Simulation summary

Ti₂MoAl₂ (Amm2)
functional: r2SCAN+rVV10
cell volume per atom: 15.8 Å3/atom

tetragonal scheelite bismuth orthovanadate
functional: LDA
cell volume per atom: 12.4 Å3/atom
lab value: BiVO4 (Pbcn): volume = 13.51 Å³/atom (diffraction)

Cd4Zn4S7Se (P3m1)
functional: PET-OMat-S (machine-learned potential)
remark: without LO-TO splitting
highest optical phonon frequency at Γ: 319 cm⁻¹

PdRhCo3 (Cmmm)
functional: r2SCAN
remark: doubtful: it includes the strain energy of another functional's geometry
E_mix (ref. Rh₂Co₃ and Pd₂Co₃, both I4/mmm): 15.44 meV per atom

TaNO (C2/m), (001) plane strained biaxially by -2.4%, remaining dimensions unchanged
functional: PBEsol
remark: without LO-TO splitting
highest optical phonon frequency at Γ: 1021 cm⁻¹
lab value: unstrained TaNO (P21/c): highest zone-centre phonon = 835 cm⁻¹ (powder, Raman at ambient conditions)

KRbLaYTe₂S₂ (P2/m)
functional: HISS
directional harmonic mean hole mass ⟨1/m_h*⟩⁻¹: 0.427 m_e
Hill shear modulus: 20.79 GPa
E_Hill: 51.45 GPa
maximum phonon frequency at Γ (simulation cell): 230.5 cm⁻¹
ν_VRH: 0.237
longitudinal sound velocity v_l (polycrystalline): 3.830 km/s

SrMgGa3 (I-4m2), on the lattice of SrMgAl3
functional: r2SCAN
remark: without LO-TO splitting
highest optical phonon frequency at Γ: 227 cm⁻¹

Ba₃SrNb₂O₉ (P-3m1), -1.5% equibiaxial strain in (10-10)
functional: SevenNet-0 (machine-learned potential)
lowest zone-center optical phonon frequency (negative if imaginary): -93.37 cm⁻¹

Rb₃K₃TeS₂Se₃ (R3)
functional: PET-MAD-S 1.6 (machine-learned potential)
enthalpy of formation: -1.10 eV per atom

RbClF2 (R-3m)
functional: PBEsol
static ε_r: 6.1

Cu3SbS4 (P-43m)
functional: PBEsol
enthalpy of formation: -0.26 eV per atom
lab value: Cu3SbS4 (I-42m): formation enthalpy = -248 kJ/mol (powder, 298 K, EMF)

ZrAuGa (F-43m)
functional: PBEsol
bulk modulus B_0: 131 GPa

K₂Li₂TiS₄ (C222)
functional: LDA
remark: doubtful
m_e*: 1.49 m_e

NbSe2 (P63/mmc)
functional: optB86b-vdW
DOS near E_F (about ±0.4 eV): 0.632 states/eV per atom

ordered GeSe₀.₅S₀.₅ (Cm)
functional: mBJ
directional harmonic mean hole mass ⟨1/m_h*⟩⁻¹: 0.914 m_e

Sr5SSe4 (I4/mmm), at 1 GPa
functional: r2SCAN
cell parameter a: 4.376 Å
cell length c: 30.92 Å
ρ: 4.410 g/cc
average nearest-neighbor distance: 3.065 Å
minimum first-shell coordination distance d_min of S: 3.022 Å
longest center-to-vertex distance in the S coordination polyhedron: 3.094 Å

HfAuAl (F-43m)
functional: PBEsol
enthalpy of formation: -0.55 eV per atom

Fr2NaAlF6 (Fm-3m)
functional: r2SCAN
theoretical lowest direct bandgap: 7.303 eV

Hf₂H₄SeS₃ (Cm)
functional: rVV10
enthalpy of formation: -0.94 eV per atom

MgSnTe₂ (R-3m), P = 1 GPa
functional: HSE06
theoretical VBM–CBM gap: 0.00 eV

Mo₃Ni (Pm-3n)
functional: LDA
cell volume per atom: 13.8 Å3/atom

InBrCl₂ (P1)
functional: HSE06+D3
mean Br–neighbor distance (2 nearest neighbors): 2.664 Å

In2AlGaSe6 (P1)
functional: TPSS
remark: doubtful: it includes the strain energy of another functional's geometry
enthalpy of formation: -0.63 eV per atom

Pt₄Cu₃ (R3)
functional: EAM (force field)
C44: 45.01 GPa
ν_VRH: 0.383
longitudinal sound velocity v_l (polycrystalline): 4.007 km/s
polycrystalline transverse sound velocity: 1.746 km/s
elastic-constant Debye temperature T_D: 248.7 K

cubic zirconium trialuminide
functional: r2SCAN+SOC
DOS near E_F (about ±0.2 eV): 0.435 states/eV per atom
mean Fermi velocity ⟨v_F⟩: 7.428 10⁵ m/s

Mo₂CoB₂ (Immm), +1% equibiaxial strain in (001)
functional: r2SCAN+rVV10
DOS near E_F (about ±0.2 eV): 0.520 states/eV per atom
E(ε) − E(0): 4.111 meV per atom
mean in-plane stress σ_∥ (positive = tensile): 6.527 GPa

PdIr₇Si₄ (I-42m)
functional: PET-OMat-S (machine-learned potential)
bulk modulus B_0: 238 GPa

TiIrCoAl (F-43m)
functional: optB86b-vdW+SOC
magnetic moment: 0.25 μB per atom

ε-dititanium nitride
functional: r2SCAN
lowest zone-center optical phonon frequency (negative if imaginary): 79.22 cm⁻¹

CoRh3O8 (R-3m)
functional: v2-sregTM
magnetic moment: 0.14 μB per atom

Y₂Mn₄Sn₃Si (Amm2)
functional: PBEsol
remark: not the ground state
DOS near E_F (about ±0.4 eV): 0.690 states/eV per atom
spin polarization around the Fermi energy: -12.06 %
Hill shear modulus: 37.38 GPa
E_Hill: 100.3 GPa
maximum phonon frequency at Γ (simulation cell): 406.4 cm⁻¹
largest single-site spin moment (m_max): 2.160 μB

ordered SnS₁.₅Se₀.₅ (Pm)
functional: r2SCAN+rVV10
cell parameter a: 6.049 Å
b: 3.703 Å
cell length c: 6.408 Å
ρ: 4.773 g/cc
average nearest-neighbor distance: 2.595 Å
conventional unit cell angle β: 90.04 degrees